Simulation summary

| formula | symmetry | theory | volume [Å³/atom] | expt. |
|---|---|---|---|---|
| Mn3S16 | P1 | GGA-PBE | 28 | - |
| CsIrSe2 | P6_3/mmc | GGA-PBE | 26 | - |
| potassium sulfite | P-3m1 | r2SCAN+rVV10 | 17 | - |
| NiTa2Se4 | P3m1 | r2SCAN+rVV10 | 20 | - |
| LiRhSn4 | I4/mcm | r2SCAN meta-GGA | 21 | volume 20.55 Å³/atom (diffraction) |
| TlYSe2 | P6_3/mmc | r2SCAN+rVV10 | 29 | - |
| copper(II) chromate | Cmcm | r2SCAN+rVV10 | 11 | - |
| NbVSi | I4/mmm | r2SCAN meta-GGA | 15 | - |
| Ra2ScUO6 | Fm-3m | r2SCAN meta-GGA | 16 | - |
| RbYbI3 | Pnma | GGA-PBE | 44 | - |
| C2O2N2S2 | C2/c | r2SCAN+D4 | 14 | - |
| zinc iodate | P2_1 | r2SCAN+D4 | 14 | - |
| bismuth oxyiodide | I4/mmm | r2SCAN+rVV10 | 27 | BiOI (P4/nmm): volume 24.16 Å³/atom (diffraction) |
| Hf3Ni4Sb4 | P-43m | r2SCAN meta-GGA | 20 | - |
| TlI3 | Pnma | r2SCAN+rVV10 | 39 | - |
| Rb2KInH6 | Fm-3m | r2SCAN meta-GGA | 18 | - |